DFT results

PBEsol, Reuss's bound at 300 K run on SrAg4Cd2 (I4/mmm) finished: Reuss bulk modulus at 300 K by PBEsol = 66 GPa
r2SCAN+rVV10 run on Sb2O3 (P42/nmc) finished: volume = 16 Å³ per atom [lab value: Sb2O3 (Fd-3m): volume 17.10 Å³/atom (diffraction)]
r2SCAN meta-GGA run on Cs2NaAsO4 (P21/m) finished: energy of formation = -1.9 eV per atom
r2SCAN+rVV10 run on GaGeSe (R-3m) finished: energy of formation = -0.4 eV per atom
r2SCAN meta-GGA run on RhPd2CdPb2 (Cmmm) finished: energy of formation = -0.2 eV per atom
r2SCAN+rVV10 with independent particles and HSE06's gap run on Cs2SCl5 (P4/mmm) finished: electronic permittivity by independent particles = 4.75, spread of the onset of absorption between polarisations = 1.23 eV, limiting solar efficiency of a film 500 nm thick = 19.9 %
a fit to the RPA's screening (on r2SCAN's bands) run on InAlN2 (Pmc21) finished: inverse range of the screening = 1.36 Å⁻¹
a constant relaxation time in r2SCAN with spin-orbit coupling run on SrMgBiH (P3m1), temperature: 600, doping: 20 finished: Seebeck coefficient with 10²⁰ electrons per cm³ at 600 K from the bands alone = -213 μV/K, Seebeck coefficient with 10²⁰ holes per cm³ at 600 K from the bands alone = 191 μV/K
DD-r2SCANH with spin-orbit coupling run on NaAuSe (Pnma) finished: calculated band gap = 2.8 eV
DFT-LDA run on Mo2B (I4/m) finished: depth of absorption at 30.4 nm by TDDFT = 5.9 nm, depth of absorption at 58.4 nm by TDDFT = 5.7 nm, reflectance at 30.4 nm by TDDFT = 4.01 %, reflectance at 58.4 nm by TDDFT = 40.7 %
DFT (PBEsol) run on Ru2VSi (Fm-3m) finished: energy of formation = -0.6 eV per atom
r2SCAN+rVV10 run on YAgSe2 (P-3m1) finished: density = 6.21 g/cm³, energy above competing phases = 22 meV/atom, cohesive energy = 4.64 eV/atom [lab value: YAgSe2 (orthorhombic, AgErSe2 type, P212121): density 5.79 g/cm³ (X-ray density)]
r2SCAN meta-GGA run on Ga2Si4O11 (P-1) finished: energy of formation = -2.7 eV per atom
HSE06 hybrid DFT run on SrCN2 (I4/mcm) finished: calculated band gap = 4.3 eV
r2SCAN meta-GGA run on GdThIr2H4 (Amm2) (remark: the magnetic order is undecided) finished: net moment = 0.0 μB per atom
HSE06 hybrid DFT run on LuAuO2 (R-3m) finished: calculated least direct gap = 3.52 eV